Q: What does r2SCAN give for TaNbAsP (Pmm2, #25) (ε_biax = +1.5% in the (001) plane)?
A: The d_max from As to its first coordination shell is 2.627 Å and the out-of-plane strain normal to (001) is -1.267 %.

Q: What does PBEsol give for wurtzite Si0.5Ge0.5?
A: The shear modulus (VRH average) is 56.08 GPa, the VRH Young's modulus is 137.0 GPa, the structural energy difference relative to the Pmm2 form is 18.80 meV per atom, the ν (Hill average) is 0.221 and the calculated Vickers hardness (empirical relation) is 8.468 GPa.

Q: What does PBEsol give for WTiSe2Te2 (P-6m2) (remark: doubtful: it includes the strain energy of another functional's geometry)?
A: The heat of formation is -0.56 eV atom⁻¹.

Q: What does r2SCAN give for Mg2CdZn3O6 (Cm, #8) (remark: doubtful)?
A: The orientationally averaged effective hole mass (harmonic average) is 0.929 m_e.

Task: estimate the PBE result for Sr2SnZrO6 (P4/mmm, #123).
Answer: calculated smallest direct gap 2.893 eV

Task: estimate the vdW-DF2 result for PtSiCSn (P3m1, #156).
Answer: density of states N(E) averaged over approximately EF ± 0.2 eV 0.477 states/eV per atom

Q: What does PBE give for Mn3PtCo2Sb3 (P3m1, #156) (remark: doubtful: it includes the strain energy of another functional's geometry)?
A: The heat of formation is -0.15 eV atom⁻¹.

Q: What does LDA give for TaW2MoS8 (Pmm2, #25) ([100] axis strained uniaxially by -2%)?
A: The density of states N(E) averaged over approximately EF ± 0.4 eV is 0.274 states/eV per atom, the strain energy Es is 5.171 meV per atom and the axial stress under uniaxial loading (tensile positive) is -5.067 GPa.

Task: estimate the r2SCAN result for TiCoPt2Al2 (Amm2, #38).
Answer: density of states N(E) averaged over approximately EF ± 0.2 eV 0.508 states/eV per atom, spin polarization near the Fermi level 26.22 % and largest single-site spin moment (m_max) 1.242 μ_B

Task: estimate the PBE result for Mn4Co4PbSi3 (Pm, #6).
Answer: lattice constant a 5.865 Å, b lattice parameter 3.756 Å, c-axis lattice parameter 7.181 Å and interaxial angle β in the conventional cell 93.20 degrees

Task: estimate the PBE result for ScInN2 (R-3m).
Answer: lattice constant a 3.283 Å, c-axis lattice parameter 15.75 Å, ρ_calc 6.364 g/cm³, average nearest-neighbor distance 2.285 Å, minimum distance from Sc to its nearest neighbors 2.264 Å and d_max from Sc to its first coordination shell 2.264 Å

Task: estimate the HSEsol result for stannite copper zinc tin selenide ([001] axis strained uniaxially by -3%).
Answer: calculated smallest direct gap 0.442 eV
In experiments on unstrained Cu2ZnSnSe4 (tetragonal (kesterite or stannite), I-4), the band gap is 0.95 eV (300 K, spectroscopic ellipsometry).